First-principles data

According to vdW-DF2, Cd3As2 [I41/acd] has a unit cell dimension a of 13.419 angstrom and a cell parameter along the c axis of 26.876 angstrom. In experiments on Cd3As2 (I41/acd), a = 12.633, c = 25.427 Å (low-temperature tetragonal, ordered defect antifluorite, single crystal, 100 K, single-crystal X-ray diffraction). At the vdW-DF3-opt2 level, CaB4O7 [P21/c] shows a unit cell dimension a of 7.780 angstrom, a cell length b of 9.887 angstrom, a cell parameter along the c axis of 14.406 angstrom and an angle between the a and c axes of 121.67 °. At the HSEsol level, LiSrAlF6 [P-31c] shows a unit cell dimension a of 5.040 angstrom and a cell parameter along the c axis of 10.200 angstrom. When it is measured, a = 5.084, c = 10.21 Å (LiCaAlF6 type). According to BEEF-vdW, orthorhombic Ca2Ge has a unit cell dimension a of 7.715 angstrom, a cell length b of 4.874 angstrom and a cell parameter along the c axis of 9.107 angstrom. As measured, it has a = 7.734, b = 4.834, c = 9.069 Å (diffraction, on the paper's own axes). At the r²SCAN+rVV10 level, Pr2Te4O11 [C2/c] shows a unit cell dimension a of 12.696 angstrom, a cell length b of 5.241 angstrom, a cell parameter along the c axis of 16.305 angstrom and an angle between the a and c axes of 106.22 °. At the BEEF-vdW level, Zn2MoO4(TeO3) [P21] shows a unit cell dimension a of 5.227 angstrom, a cell length b of 8.815 angstrom, a cell parameter along the c axis of 7.448 angstrom and an angle between the a and c axes of 100.37 °. At the DFT (PBE) level, ReCl3 [R-3m] (remark: it relaxed far from the starting structure) shows a unit cell dimension a of 10.339 angstrom and a cell parameter along the c axis of 24.894 angstrom. Measurements on it find a = 10.27, c = 20.37 Å. According to revPBE, Tl3VS4 [I-43m] has a unit cell dimension a of 7.844 angstrom. As measured, it has a = 7.497 Å (cubic). At the DFT-LDA level, SrMgSnSe4 [Fdd2] shows a unit cell dimension a of 21.302 angstrom, a cell length b of 21.534 angstrom and a cell parameter along the c axis of 13.188 angstrom. In experiments on it, a = 21.76, b = 21.858, c = 13.406 Å (293 K, diffraction, on the paper's own axes). At the hybrid DFT (HSE06) level, rocksalt UN shows a unit cell dimension a of 4.924 angstrom. When UN (Fm-3m) is measured, a = 4.88 Å (face-centred cubic). At the HSEsol level, half-Heusler MnNiSb [F-43m] shows a unit cell dimension a of 5.864 angstrom. When it is measured, a = 5.915 Å (MgAgAs type). According to DFT (PBE), rutile CoF2 has a unit cell dimension a of 4.737 angstrom and a cell parameter along the c axis of 3.214 angstrom. Measurements on CoF2 (P42/mnm) find a = 4.695, c = 3.177 Å (diffraction).